BiCd$_{2}$Cl (R3m); PBE+D3(BJ); calculated energy gap 0.0 eV
AlAs$_{3}$Ga$_{3}$Sb (Pm); RPBE+D3 (remark: doubtful: so small a gap may close between the k-points); calculated energy gap 0.0 eV
h-BN; HSE06@PBE; calculated energy gap 4.8 eV; vs observed: band gap 6.4 eV (hexagonal, approximate)
W2SSe3 (P3m1), -1.2% biaxial strain in the (0001) plane; HSE06@PBE; calculated energy gap 1.4 eV
marcasite-type RuSb$_{2}$ (Pnnm), +2% (001) biaxial strain, out-of-plane dimension fixed; B3LYP; calculated energy gap 1.1 eV; vs observed: unstrained RuSb2 (marcasite, Pnnm): band gap 0.29 eV (single crystal, electrical resistivity)
Pt$_{3}$S$_{2}$Se$_{4}$ (C2/m), (001) in-plane biaxial strain of -2.4%; r2SCAN+rVV10; calculated energy gap 0.0 eV
F$_{2}$O$_{5}$Pb$_{3}$Sc$_{2}$ (I4/mmm); DFT-HSE06; calculated energy gap 3.4 eV
HfSe$_{4}$Ti (P2$_{1}$/m), 50% unlike-species pairs, P21/m ordering; DFT-PBEsol; calculated energy gap 0.3 eV
AsGa$_{5}$Sb$_{4}$ (P4/mmm); PBE+D3; calculated energy gap 0.0 eV; vs observed: GaAs0.2Sb0.8 (alloy, F-43m): band gap 0.68 eV (polycrystal, 300 K, optical)
MgAl2SnO6 (P-3m1), -3% biaxial strain in the (0001) plane; LDA (VWN); calculated energy gap 0.2 eV
CoNiSi$_{4}$ (P4/mmm), (001) in-plane biaxial strain of +2%; DFT-r2SCAN; calculated energy gap 0.0 eV
Sn2GeSi3N8 (Pm), -2.4% uniaxial strain along [001]; HSE06@PBE; calculated energy gap 3.1 eV
Ga2TeSe (P63mc); DFT (LDA); calculated energy gap 0.3 eV; vs observed: GaTe0.5Se0.5 (alloy, monoclinic, C2/m): band gap 1.8 eV (nanostructure, photoluminescence)
AlAs$_{3}$Ga$_{3}$P (Cm); PBE0@PBE; calculated energy gap 2.4 eV
Al$_{3}$La$_{2}$O$_{9}$Y (P-3m1), +0.8% uniaxial deformation along [11-20]; DFT-r2SCAN; calculated energy gap 3.7 eV
Sr2TiSnO6 (P4/mmm), at 2 GPa; DFT-PBE; calculated energy gap 2.9 eV
AlBP$_{2}$ (R3m); HSE06@PBE; calculated energy gap 1.2 eV
AlMn (P4/mmm); r2SCAN+rVV10 (remark: not the ground state; doubtful: it relaxed to a cell whose proportions differ from the given one's by over 8%); calculated energy gap 0.0 eV
AlMgNaO$_{3}$ (C2/c); HSE06+D3(BJ)-ATM; calculated energy gap 4.3 eV
Ge$_{2}$SbScTe$_{5}$ (P3m1); DFT-PBEsol; calculated energy gap 0.4 eV
GaTe$_{2}$Tl, nanosheet, uniaxial strain of +0.75% in the sheet plane, transverse to the shortest primitive vector; DFT-PBE; calculated energy gap 0.7 eV
Al$_{4}$Ir$_{15}$ (P4/mmm), in the Co$_{15}$Al$_{4}$ lattice; DFT-PBEsol; calculated energy gap 0.0 eV
Ag2TaNbO6 (R-3), on the lattice of Na2TaNbO6; HSE06@PBE; calculated energy gap 3.5 eV
HfZrSn2Se8, sheet, +3% biaxial strain in its plane; revPBE; calculated energy gap 0.0 eV